1. Co5Ni (space group P2/m), +1.5% biaxial strain in the (001) plane: PBEsol lattice constant a 4.316 Å, lattice constant b 2.478 Å, lattice constant c 5.946 Å, density 9.225 g/cm³, mean distance to the nearest neighbour 2.436 Å, shortest distance from Co to its first shell of neighbours 2.430 Å
2. CuAu-I ordered In₀.₅Ga₀.₅As, -1.5% biaxial strain in the (001) plane: PBE lattice constant a 4.156 Å, lattice constant c 6.072 Å, density 5.295 g/cm³, mean distance to the nearest neighbour 2.543 Å, shortest distance from In to its first shell of neighbours 2.639 Å, longest distance from In to its first shell of neighbours 2.639 Å
3. Ag₃CuI₄ (space group R-3m): PBE lattice constant a 4.261 Å, lattice constant c 42.38 Å, density 6.690 g/cm³, mean distance to the nearest neighbour 3.006 Å
4. SSeTe₂W₂ (space group P3m1), at 2 GPa: r2SCAN+rVV10 lattice constant a 3.362 Å, lattice constant c 13.12 Å, density 9.491 g/cm³, mean distance to the nearest neighbour 2.557 Å, shortest distance from W to its first shell of neighbours 2.432 Å, longest distance from W to its first shell of neighbours 2.711 Å
5. Ba₃HfO₉Ti₂ (space group Pmm2), -0.8% biaxial strain in the (001) plane: r2SCAN lattice constant a 4.028 Å, lattice constant b 11.98 Å, lattice constant c 4.161 Å, density 6.867 g/cm³, mean distance to the nearest neighbour 2.117 Å, shortest distance from Hf to its first shell of neighbours 2.014 Å
6. O₂Sn (space group P3₂21): PBE lattice constant a 5.482 Å, lattice constant c 6.383 Å, density 4.519 g/cm³, mean distance to the nearest neighbour 1.968 Å, shortest distance from O to its first shell of neighbours 1.968 Å, longest distance from O to its first shell of neighbours 1.976 Å; vs measured: O2Sn (tetragonal, P42/mnm): density 7 g/cm³
7. LaO₃Y (space group P-3m1), +3.6% biaxial strain in the (0001) plane: LDA lattice constant a 3.897 Å, lattice constant c 10.99 Å, density 6.336 g/cm³, mean distance to the nearest neighbour 2.331 Å, shortest distance from O to its first shell of neighbours 2.201 Å, longest distance from O to its first shell of neighbours 2.808 Å
8. stannite-type CdCu₂Se₄Sn, at 2 GPa: r2SCAN lattice constant a 5.799 Å, lattice constant c 11.34 Å, density 5.870 g/cm³, mean distance to the nearest neighbour 2.446 Å, shortest distance from Se to its first shell of neighbours 2.395 Å, longest distance from Se to its first shell of neighbours 2.637 Å; vs measured: CdCu2Se4Sn (I-42m) at ambient pressure: a = 5.834, c = 11.404 Å (experimental column); CdCu2Se4Sn (tetragonal, I-42m) at ambient pressure: density 5.77 g/cm³
9. ScGaO3 (space group R32): PBEsol lattice constant a 5.142 Å, lattice constant c 13.90 Å, density 5.093 g/cm³, mean distance to the nearest neighbour 1.990 Å
10. InGa2Al2Sb5 (space group Imm2), at 6 GPa: PBEsol lattice constant a 4.259 Å, lattice constant b 4.265 Å, lattice constant c 30.06 Å, density 5.576 g/cm³, mean distance to the nearest neighbour 2.593 Å, shortest distance from Al to its first shell of neighbours 2.584 Å
11. C₂VW (space group Pmm2): PBEsol lattice constant a 2.760 Å, lattice constant b 2.854 Å, lattice constant c 4.934 Å, density 11.06 g/cm³, mean distance to the nearest neighbour 2.140 Å, shortest distance from C to its first shell of neighbours 2.133 Å
12. CdClHgSb (space group P3m1), at 0.5 GPa: PBE lattice constant a 4.773 Å, lattice constant c 7.055 Å, density 5.611 g/cm³, mean distance to the nearest neighbour 2.735 Å, mean distance from the Sb site to its 4 nearest neighbours 2.764 Å
13. In3Al3N2As4 (space group P3m1), at 0.5 GPa: PBEsol lattice constant a 3.846 Å, lattice constant c 19.41 Å, density 5.032 g/cm³, mean distance to the nearest neighbour 2.281 Å, shortest distance from Al to its first shell of neighbours 1.879 Å, longest distance from Al to its first shell of neighbours 2.455 Å
14. F₆SiTl₂ (space group Fm-3m): PBEsol lattice constant a 8.410 Å, density 6.151 g/cm³, mean distance to the nearest neighbour 1.993 Å, shortest distance from F to its first shell of neighbours 1.705 Å, longest distance from F to its first shell of neighbours 1.705 Å; vs measured: a = 8.6 Å (J1_1 (K2PtCl6 type), diffraction), density 5.72 g/cm³
15. S₂Se₂TaW (space group P3m1), +1.2% biaxial strain in the (0001) plane: r2SCAN+D3(BJ) lattice constant a 3.350 Å, lattice constant c 12.57 Å, density 7.975 g/cm³, mean distance to the nearest neighbour 2.488 Å, shortest distance from W to its first shell of neighbours 2.437 Å, longest distance from W to its first shell of neighbours 2.549 Å
16. AgF₆Li₂ (space group P4₂/mnm): PBEsol lattice constant a 4.726 Å, lattice constant c 9.016 Å, density 3.888 g/cm³, mean distance to the nearest neighbour 1.921 Å
17. Al₇Cu₃Ir₂Ru₂ (space group P4mm): PBE lattice constant a 3.019 Å, lattice constant c 20.75 Å, density 8.481 g/cm³, mean distance to the nearest neighbour 2.572 Å
18. AsMn₂ (space group P4/nmm): LDA lattice constant a 3.501 Å, lattice constant c 5.958 Å, density 8.405 g/cm³, mean distance to the nearest neighbour 2.336 Å
19. ordered Sn₀.₃₇₅Si₀.₆₂₅ (space group C2/c): PBE lattice constant a 8.362 Å, lattice constant b 11.78 Å, lattice constant c 9.345 Å, density 4.005 g/cm³, mean distance to the nearest neighbour 2.461 Å, β of the conventional cell 116.5 °
20. ordered Mg₀.₅Zn₀.₅O (space group Cmmm), -1.6% biaxial strain in the (001) plane: PBE lattice constant a 7.743 Å, lattice constant b 7.764 Å, lattice constant c 3.350 Å, density 4.013 g/cm³, mean distance to the nearest neighbour 1.963 Å, shortest distance from O to its first shell of neighbours 1.953 Å
21. MoSeTe (space group P63mc), +0.5% biaxial strain in the (0001) plane: rev-vdW-DF2 lattice constant a 3.442 Å, lattice constant c 13.51 Å, density 7.253 g/cm³, mean distance to the nearest neighbour 2.615 Å, shortest distance from Se to its first shell of neighbours 2.556 Å, longest distance from Se to its first shell of neighbours 2.556 Å
22. HfO₈Sn₃ (space group Pmmm), at 1.5 GPa: PBEsol lattice constant a 3.539 Å, lattice constant b 5.059 Å, lattice constant c 7.232 Å, density 8.497 g/cm³, mean distance to the nearest neighbour 2.178 Å, shortest distance from O to its first shell of neighbours 2.177 Å
23. Ge3Si (space group P63mc), -1.6% biaxial strain in the (0001) plane: PBEsol lattice constant a 3.903 Å, lattice constant c 13.07 Å, density 4.736 g/cm³, mean distance to the nearest neighbour 2.399 Å, shortest distance from Si to its first shell of neighbours 2.393 Å, longest distance from Si to its first shell of neighbours 2.395 Å
24. LuNbO₈ScTa (space group P2), +1.5% biaxial strain in the (010) plane: PBEsol lattice constant a 4.985 Å, lattice constant b 5.592 Å, lattice constant c 5.224 Å, density 7.097 g/cm³, mean distance to the nearest neighbour 1.968 Å, shortest distance from Lu to its first shell of neighbours 2.159 Å